Task: estimate the a model fitted to full electron-phonon transport (PBEsol, on bands fitted to HSE06's, with spin-orbit coupling) result for Na2PtH4 (I4/mmm).
Answer: optimal orientation-averaged p-type S²σ from a model fitted to full e-ph matrix elements 2.9 μW/(cm K²)

Q: What does r2SCAN+rVV10 with independent particles and HSE06's gap give for hexagonal InGaO3?
A: The IPA optical dielectric constant is 3.76, the Abbe number is 30.8, the polarization anisotropy of the absorption onset is 0.58 eV and the α at λ = 589 nm is 0.00 per μm.

Q: What does r2SCAN+rVV10 give for CdCl2 (Pnnm)?
A: The cell volume per atom is 24.3 Å3/atom.
In experiments on CdCl2 (R-3m), the volume is 24.94 Å³/atom (diffraction).

Task: estimate the optB86b-vdW result for YAlSi (Cmcm).
Answer: E_f -0.67 eV per atom

Q: What does GGA-PBEsol give for NaTcO3 (Pm-3m)?
A: The theoretical density is 5.05 g/cc and the DOS(EF) is 0.34 per eV per atom.

Task: estimate the HSE result for NaLuO2 (R-3m).
Answer: calculated band gap 5.49 eV

Q: What does r2SCAN+rVV10 give for AgAlSnTe4 (I-4)?
A: The E_f is -0.30 eV per atom.

Q: What does r2SCAN+rVV10 give for NaInTa2S4 (R-3m)?
A: The cell volume per atom is 19.1 Å3/atom.

Task: estimate the r2SCAN, for the best-conducting or the mean polarisation result for Au2InGa2 (P6_3/mmc).
Answer: lowest plasmon energy for the most conductive or the average polarisation 10.89 eV

Task: estimate the r²SCAN result for K2PbH2S3 (C2).
Answer: theoretical density 3.24 g/cc, formation energy with respect to competing phases 34 meV atom⁻¹ and atomization energy per atom 3.07 eV per atom

Task: estimate the a learned potential, quasi-harmonic to first order, on a structure that the potential relaxed and DFT didn't result for LuMnC2 (Pnma).
Answer: coefficient of linear thermal expansion parallel to c at 300 K (machine learning force field) 13.8 ×10⁻⁶ K⁻¹

Q: What does r2SCAN+rVV10 give for KCdP (P4/nmm)?
A: The calculated EP at the smallest direct gap is 4.36 eV.

Q: What does r²SCAN give for LuTcB2 (Pnma)?
A: The magnetic moment is 0.00 μB/atom.

Task: estimate the r2SCAN+rVV10, averaged at 300 K result for Lu2GeS4 (C2/m).
Answer: mean hole effective mass mh* 1.17 mₑ

Task: estimate the r2SCAN, from the optical spectrum result for ScGa2Al3 (P4/mmm).
Answer: Drude plasma frequency 5.87 eV

Q: What does r2SCAN with independent particles and HSE06's gap, where absorption reaches 1 per μm give for TlNbWO6 (Ima2) (gap: HSE06, wavelength: 589, thickness: 500)?
A: The photon energy at which the absorption coefficient reaches 1 μm⁻¹ is 4.41 eV.

Task: estimate the r²SCAN result for LiTaN2 (I4_1/amd).
Answer: magnetic moment 0.00 μB/atom

Task: estimate the HSE06+D3 result for AgScP2S6 (P-31c).
Answer: E_f -0.79 eV per atom

Q: What does r2SCAN+rVV10 give for CdGa2Te2Cl4 (P2/m)?
A: The cell volume per atom is 28.3 Å3/atom.

Task: estimate the r2SCAN+rVV10 result for CsRb2BiO4 (Pmn21).
Answer: E_f -1.42 eV per atom

Task: estimate the r²SCAN result for Ti3N2H (C2/m).
Answer: theoretical density 5.07 g/cc, formation energy with respect to competing phases 39 meV atom⁻¹, atomization energy per atom 5.81 eV per atom and DOS(EF) 0.53 per eV per atom

Task: estimate the HSE result for NaMgAs (Pnma).
Answer: cell volume per atom 21.7 Å3/atom
Measurements on NaMgAs (P4/nmm) find a volume of 23.26 Å³/atom (diffraction).

Task: estimate the r²SCAN result for SrPdCd2 (Cmcm).
Answer: E_f -0.52 eV per atom

Task: estimate the GGA-PBEsol result for A15 Nb3Pb (Pm-3n).
Answer: ξ_clean 2 nm, λep⟨(ħω)²⟩ 557 meV², relative spread of the superconducting gap Δk across the Fermi surface 31 %, London penetration depth λL in the clean limit 105 nm and logarithmic average phonon frequency ω_log 10.4 meV

Task: estimate the r²SCAN result for ScAlN2 (R-3m).
Answer: theoretical density 3.65 g/cc, formation energy with respect to competing phases 525 meV atom⁻¹ and DOS(EF) 0.26 per eV per atom

Task: estimate the r2SCAN+rVV10 result for Zn2SiO4 (R-3).
Answer: calculated smallest direct band-gap energy Eg,dir 3.45 eV
When it is measured, the band gap is 5.4 eV (willemite).

Q: What does r²SCAN give for LiNiAl2 (P6_3/mmc)?
A: The E_f is -0.35 eV per atom.

Q: What does r2SCAN, for the best-conducting or the mean polarisation give for ZrTiN2 (Fd-3m)?
A: The lowest plasmon energy for the most conductive or the average polarisation is 2.97 eV.

Task: estimate the r²SCAN result for Na2Pt (P6/mmm).
Answer: cell volume per atom 18.6 Å3/atom

Task: estimate the HSE result for Pb2MgO5 (Cmcm).
Answer: E_f -1.24 eV per atom

Q: What does isotropic Eliashberg theory in PBEsol give for Sc2MoC2N (P-3m1)?
A: The superconducting transition temperature from isotropic Eliashberg theory is 16.7 K.

Task: estimate the PBE+D3, for the best-conducting or the mean polarisation result for ZrICl (P3m1) (wavelength: 633, thickness: 10).
Answer: lowest plasmon energy for the most conductive or the average polarisation 2.08 eV